Computed values

We ran GGA-PBEsol on CoAl3 (No. 221) and found that its a-axis lattice constant is 3.768 Å, its crystal density is 4.343 g cm⁻³, its mean nearest-neighbour (NN) spacing is 2.664 Å and its shortest nearest-neighbor distance is 2.664 Å.
When SnPtS2Se2 (No. 12) is calculated with PBE+D3(BJ), the a-axis lattice constant is 12.23 Å, the length of lattice vector b is 3.733 Å, the c-axis length is 6.417 Å, the crystal density is 6.983 g cm⁻³, the mean nearest-neighbour (NN) spacing is 2.470 Å and the angle between the a and c axes of the conventional cell is 119.6 °.
When S substituting for I in CsGeI3 (R3m) (8.33% S) is calculated with r²SCAN, the a-axis lattice constant is 8.363 Å, the c-axis length is 10.58 Å, the avg. dopant–NN distance (2 neighbors) is 2.393 Å and the change in average atomic volume is -5.851 %.
We ran GGA-PBE on layered lithium niobite and found that its a-axis lattice constant is 2.920 Å, its c-axis length is 10.53 Å, its crystal density is 5.631 g cm⁻³, its mean nearest-neighbour (NN) spacing is 2.135 Å and its shortest nearest-neighbor distance is 2.131 Å. Experimentally, it has a = 2.921, c = 10.459 Å (diffraction).
We ran GGA-PBEsol on the Si_Ga defect (site 3 of 5) in Ga5AlAs6 (No. 156) (substituted fraction x = 1/20) and found that its a-axis lattice constant is 4.033 Å, its c-axis length is 19.69 Å, its avg. dopant–NN distance (4 neighbors) is 2.415 Å and its change in average atomic volume is 0.421 %.
We ran GGA-PBEsol on the Sc_Zr defect (next to 2 C and 4 N) in Zr2CN (No. 123) (substituted fraction x = 1/16) and found that its a-axis lattice constant is 3.259 Å, its c-axis length is 4.602 Å, its avg. dopant–NN distance (6 neighbors) is 2.304 Å and its change in average atomic volume is -0.245 %.
We ran PBE+D3(BJ) on a vanadium dopant on a W site in WSnS2Se2 (No. 156) (substituted fraction x = 1/4) and found that its a-axis lattice constant is 3.434 Å, its c-axis length is 12.08 Å, its avg. dopant–NN distance (6 neighbors) is 2.480 Å and its change in average atomic volume is -1.366 %.
We ran GGA-PBE on the Al_Si defect in ordered ZrSn0.5Si0.5O4 (No. 119) (substituted fraction x = 1/4) and found that its a-axis lattice constant is 6.782 Å, its c-axis length is 6.535 Å, its avg. dopant–NN distance (4 neighbors) is 1.765 Å and its change in average atomic volume is 0.871 %.
When W2MoS6 (No. 1) is calculated with PBE+D3(BJ), the a-axis lattice constant is 3.156 Å, the length of lattice vector b is 6.296 Å and the c-axis length is 8.352 Å.
We ran GGA-PBEsol on Sb substituting for Ge (site 1 of 2) in SnGe2Si3N8 (Pm) (1 in 4) and found that its a-axis lattice constant is 7.972 Å, its length of lattice vector b is 3.080 Å, its c-axis length is 8.042 Å, its avg. dopant–NN distance (4 neighbors) is 2.062 Å and its change in average atomic volume is 3.408 %.
We ran r²SCAN on the B_C defect (next to 4 V and 2 W) in WVC2 (No. 25) (with 12.5% boron) and found that its a-axis lattice constant is 2.784 Å, its length of lattice vector b is 2.884 Å, its c-axis length is 4.988 Å, its avg. dopant–NN distance (6 neighbors) is 2.200 Å and its change in average atomic volume is 1.284 %.
When wurtzite ZnS (P63mc) is calculated with GGA-PBE, the a-axis lattice constant is 3.843 Å and the c-axis length is 6.302 Å. Experimentally, ZnS (P63mc) has a = 3.85, c = 6.29 Å (wurtzite).
When ordered Zr0.25Ti0.75Si (No. 6) is calculated with GGA-PBE, the a-axis lattice constant is 5.099 Å, the length of lattice vector b is 3.688 Å and the c-axis length is 6.674 Å.
We ran GGA-PBE on SmPtSi3 (No. 42) (remark: doubtful: the pseudopotential, basis or grid may have caused an error) and found that its a-axis lattice constant is 6.082 Å, its length of lattice vector b is 6.088 Å, its c-axis length is 9.743 Å, its crystal density is 7.912 g cm⁻³, its mean nearest-neighbour (NN) spacing is 2.560 Å and its mean Sm–neighbor distance (17 nearest neighbors) is 3.274 Å.
When ordered Sn0.5Ge0.5S0.5Se0.5 (No. 160) is calculated with GGA-PBEsol, the a-axis lattice constant is 3.977 Å and the c-axis length is 19.86 Å.
We ran GGA-PBEsol on the B_Si defect (next to 4 Ge) in ordered Ge0.4Si0.6 (No. 12) (substituted fraction x = 1/18) and found that its a-axis lattice constant is 6.698 Å, its length of lattice vector b is 3.869 Å, its c-axis length is 15.91 Å, its avg. dopant–NN distance (4 neighbors) is 2.117 Å and its change in average atomic volume is -2.817 %.